Calculated properties

Compound & Symmetry & Case & Functional & Remark & Result & expt. \\
\hline
AlVSe2Te2 & - & 2D slab & HSEsol & doubtful: this k-mesh is coarse for a metal & vacuum work function 5.5 eV & - \\
CO2 & Ima2 & +2% biaxial strain in the (010) plane & DFT (PBEsol) & - & calculated lowest direct bandgap 6.767 eV & - \\
LiInBr2I2 & P2/m & +2% biaxial strain in the (100) plane & PBE+D3(BJ) & - & strain-induced change in total energy 3.172 meV/atom; avg. in-plane stress (+ = tension) 0.859 GPa & - \\
InGa2AlAs4 & Cm & -0.75% uniaxial strain along [001] & DFT (PBE) & - & calculated lowest direct bandgap 0.654 eV & - \\
LiCdF3 & Pm-3m & - & DFT (PBE) & - & conduction-band effective mass 0.50 m_e & - \\
BAlP2 & P-4m2 & - & DFT (PBEsol) & - & volume 16 Å^3/atom & - \\
VNbSe4 & Cmmm & - & DFT (PBEsol) & - & net spin moment 0.1 Bohr magnetons per atom & - \\
InGa3Se4 & Cm & +0.8% biaxial strain in the (100) plane & r2SCAN+D3(BJ) & - & volume 26 Å^3/atom & - \\
VW3Se4Te4 & P3m1 & - & rVV10 & - & formation enthalpy -0.2 eV atom⁻¹ & - \\
Er2V12GaGe11 & P-6m2 & - & DFT (PBE) & - & formation enthalpy -0.4 eV atom⁻¹ & - \\
Pb2SSe & P4/mmm & -2% uniaxial strain along [001] & DFT (PBEsol) & - & strain-induced change in total energy 5.222 meV/atom; uniaxial tensile stress (negative in compression) -3.158 GPa & - \\
ScPb2BiO6 & Fm-3m & - & AM05 & - & calculated lowest direct bandgap 1.941 eV & - \\
HfWO5 & Pmn21 & +0.5% biaxial strain in the (010) plane & DFT-LDA & - & first-shell W bond distance (max.) 2.072 Å; strain perpendicular to the (010) plane -0.239 % & - \\
Ba2TiRuO6 & P4/mmm & -3% biaxial strain in the (001) plane, other dimensions held & DFT (r2SCAN) & - & net spin moment 0.2 Bohr magnetons per atom & - \\
Hf3ZrS8 & P-3m1 & on the lattice of Hf3TiS8 & rVV10 & - & lowest zone-center optical phonon frequency (negative if imaginary) 18.72 1/cm & - \\
ZrBr3 & P63/mcm & +0.8% biaxial strain in the (11-20) plane & r2SCAN+D3(BJ) & - & unit cell dimension a 6.803 Å; c 6.253 Å; ρ 4.410 g cm⁻³; mean distance to the closest neighbouring atom 2.698 Å; smallest first-neighbour distance of zirconium 2.697 Å; first-shell Zr bond distance (max.) 2.699 Å & unstrained ZrBr3 (hexagonal, P63/mcm): a = 6.75, c = 6.31 Å (X-ray powder diffraction), density 4.52 g/cm³ \\
CdSe & F-43m & on the lattice of CdS & DFT (PBEsol) & - & mean distance to the closest neighbouring atom 2.526 Å; mean distance between the selenium site and the 4 closest atoms 2.526 Å & - \\
Al7N2P3As2 & Cm & - & DFT (PBEsol) & - & calculated VBM–CBM gap 0.8 eV & - \\
VSe2 & - & sheet & DFT (r2SCAN) & - & vacuum work function 5.3 eV & - \\
Ga3Al4PAs6 & Cm & - & PET-MAD-S 1.6 (machine-learned potential) & without LO-TO splitting & maximum zone-center phonon frequency (no LO-TO splitting) 406 1/cm & - \\
Fe8Co7Ni & P4/mmm & - & PET-OMat-S (machine-learned potential) & - & volume 11 Å^3/atom & - \\
ZrBeSi & P63/mmc & +0.75% biaxial strain in the (10-10) plane & DFT (PBEsol) & - & lowest zone-center optical phonon frequency (negative if imaginary) 180.5 1/cm & - \\
MoO3 & Pm-3m & - & r2SCAN+SOC & - & volume 14 Å^3/atom & MoO3 (Pnma): volume 12.68 Å³/atom (293 K, diffraction) \\
TaNb2WC4 & Pmm2 & - & DFT (PBEsol) & - & volume 11 Å^3/atom & - \\
NbCr3C4 & C2/m & no spin & DFT (PBE) & - & unit cell dimension a 9.736 Å; b-axis lattice constant 2.948 Å; c 5.239 Å; ρ 6.667 g cm⁻³; mean distance to the closest neighbouring atom 1.985 Å & - \\
MgZnO2 & Cm & +4.5% uniaxial strain along [010] & HSE06@PBE & - & calculated VBM–CBM gap 3.4 eV & Mg0.5Zn0.5O (alloy): band gap 4.5 eV (film) \\
Ti3V2Ge3 & P63/mcm & - & LDA (VWN) & - & average DOS within approximately ±0.4 eV of the Fermi level 0.762 states/eV per atom & - \\
Zr3S & P6322 & - & DFT (PBE) & - & volume 22 Å^3/atom & - \\
Sr4HgCdGe2 & R-3m & -2% biaxial strain in the (11-20) plane & DFT (PBEsol) & - & c 26.23 Å; ρ 6.009 g cm⁻³; mean distance to the closest neighbouring atom 3.268 Å; smallest first-neighbour distance of germanium 3.262 Å; first-shell Ge bond distance (max.) 3.366 Å; strain perpendicular to the (11-20) plane 1.025 % & - \\
ZrTi3Si3Ge & Pm & - & MACE-MPA-0 (machine-learned potential) & - & polycrystalline shear modulus in the Voigt-Reuss-Hill approximation 84.00 GPa; isotropic Young's modulus in the Voigt–Reuss–Hill (VRH) scheme 211.3 GPa; Hill-averaged Poisson ratio 0.258; polycrystalline P-wave velocity 7.087 km s⁻¹; polycrystalline shear wave velocity 4.048 km s⁻¹; Debye temperature (elastic) 533.0 K & - \\
4H-Ge & - & - & DFT (r2SCAN) & - & volume 23 Å^3/atom & Ge (Fd-3m): volume 22.64 Å³/atom (298 K, diffraction) \\
Sn2ZnO3 & - & 2D slab, +4% biaxial strain in its plane & HSE03 & - & VBM depth below vacuum 5.5 eV & - \\